First-principles data

ordered Ba0.5Sr0.5RuO3 [Imm2, #44]
functional: r2SCAN meta-GGA
electronic density of states near the Fermi level (within about 0.2 eV): 0.250 states/eV per atom
spin polarization P close to the Fermi level: -89.82 %
largest local magnetic moment (spin contribution): 1.413 Bohr magnetons

BeCd4Zn3Te8 [Pm, #6]
functional: DFT-LDA
calculated band gap Eg: 0.94 eV

CoNi2Cu2 [R3m, #160], (0001) biaxial strain, ε∥ = -1.5%, ε⊥ = 0
functional: GGA-PBEsol
net spin moment: 0.42 μB per atom

ScYN2 [P4/mmm, #123]
functional: DFT-LDA
ΔHf: -2.11 eV per atom

WMoSe2Te2 [P3m1], +4.5% shear strain between [11-20] and [0001]
functional: SevenNet-0+D3(BJ) (machine-learned potential)
total energy per atom referenced to zero strain: 1.526 meV atom⁻¹
shear stress component: 0.495 GPa

zincblende AlSb, (111) plane strained biaxially by +1.2%
functional: PBE+D3(BJ)
cell volume per atom: 30.0 Å³/atom
measured: unstrained AlSb (F-43m): volume 28.86 Å³/atom (diffraction)

Ag2Co3F8 [R-3m]
functional: GGA-PBEsol
largest local magnetic moment (spin contribution): 2.605 Bohr magnetons

ZrSi [P6_3/mmc, #194], (0001) plane strained biaxially by -0.8%
functional: DFT-LDA
total energy per atom referenced to zero strain: 1.233 meV atom⁻¹
⟨σ∥⟩ (tension positive): -1.129 GPa

ordered Mg0.5Cd0.5Te [R-3m, #166]
functional: LDA (VWN)
average electron speed at the Fermi level: 4.131 10⁵ m/s

H2CuSiO4 [Pm, #6]
functional: GGA-PBEsol
cell volume per atom: 7.6 Å³/atom
measured: H2CuSiO4 (R-3): volume 9.99 Å³/atom (diffraction)

Ti2Pt2GeSi [R3m], +2% biaxial strain in the (11-20) plane
functional: optB88-vdW
remark: doubtful
effective mass of electrons: 0.53 m₀

KTiSe2 [R3m, #160]
functional: GGA-PBEsol
a-axis lattice constant: 3.734 Å
lattice parameter c: 22.85 Å
crystal density: 4.421 g/cc
mean NN distance: 2.744 Å
minimum first-shell distance around Se: 2.604 Å
longest Se bond length in the first coordination shell: 2.612 Å

PbCaTi2O6 [P4/mmm, #123]
functional: GLLB-SC
calculated band gap Eg: 3.76 eV

LaLuAl2O6 [I-42m], +3.6% uniaxial strain along [001], other dimensions held
functional: GGA-PBE
mean NN distance: 2.034 Å
minimum first-shell distance around Al: 1.926 Å
longest Al bond length in the first coordination shell: 1.959 Å

Zn2SSe [P-4m2]
functional: r2SCAN meta-GGA
cell volume per atom: 21.1 Å³/atom

ZrSeTe [P-6m2, #187]
functional: GGA-PBEsol
remark: doubtful: it includes the strain energy of another functional's geometry
ΔHf: -1.00 eV per atom

LaScNb2O8 [I-4, #82]
functional: GGA-PBEsol
orientationally averaged effective hole mass (harmonic average): 1.695 m₀

InAl2P2N [P3m1, #156]
functional: GGA-PBE
calculated band gap Eg: 0.00 eV

Y2ScAlO6 [P-6m2, #187], (0001) plane strained biaxially by +1%
functional: GGA-PBEsol
remark: without LO-TO splitting
highest Γ-point phonon frequency: 836 cm^-1

TaVO5 [Cmmm], at 1.5 GPa
functional: GGA-PBEsol
calculated band gap Eg: 0.00 eV

ordered Ga0.125Al0.875As0.5Sb0.5 [Cm, #8]
functional: GGA-PBEsol
orientationally averaged effective hole mass (harmonic average): 0.192 m₀

MoAsF [R3m], +2.25% uniaxial strain along [1-100], other dimensions held
functional: DFT-LDA
calculated minimum direct band gap: 1.366 eV

NiSe [Fm-3m], at 3 GPa
functional: SevenNet-0 (machine-learned potential)
arithmetic mean of the Voigt and Reuss shear moduli: 28.90 GPa
Hill Young's modulus EH: 79.85 GPa
C11: 199.6 GPa
C12: 68.74 GPa
C44: 15.51 GPa
Voigt-Reuss-Hill Poisson ratio ν_VRH: 0.382

CuIn [Pm-3m, #221], using the AgIn cell parameters
functional: MACE-MPA-0 (machine-learned potential)
C11: 16.99 GPa
C12: 19.50 GPa
C44: -4.12 GPa

VNbO4 [I-4m2], +1% biaxial strain in the (100) plane
functional: DFT-LDA
net spin moment: 0.30 μB per atom

SrPbO2 [R-3m, #166], pressurized to 4 GPa
functional: GGA-PBEsol
calculated minimum direct band gap: 1.521 eV

Ga4Sb3P [P-43m]
functional: r2SCAN meta-GGA
calculated minimum direct band gap: 0.532 eV

NaLi2F3 [P2_1/m, #11]
functional: LAK
remark: doubtful: it includes the strain energy of another functional's geometry
ΔHf: -3.17 eV per atom

ScIn2AlO6 [R3], +2% uniaxial strain along [0001], other dimensions held
functional: GGA-PBEsol
total energy per atom referenced to zero strain: 3.024 meV atom⁻¹
uniaxial stress (+ tensile, − compressive): 4.881 GPa

B1 AlN
functional: GGA-PBEsol
crystal density: 4.114 g/cc
mean NN distance: 2.022 Å
a-axis lattice constant: 4.045 Å
shortest interatomic distance involving Al: 2.022 Å
measured: a = 4.045 Å (powder); AlN (hexagonal, P63mc): density 3.26 g/cm³ (theoretical)

La2CoGeO6 [P4/mmm, #123]
functional: GGA-PBEsol
crystal density: 7.425 g/cc
mean NN distance: 2.027 Å
a-axis lattice constant: 3.807 Å
lattice parameter c: 7.798 Å
mean Ge-site bond distance (CN = 6): 1.883 Å

ordered InAs0.5Sb0.5 [C222, #21], uniaxially strained by -0.5% along [100]
functional: DFT-LDA
cell volume per atom: 24.0 Å³/atom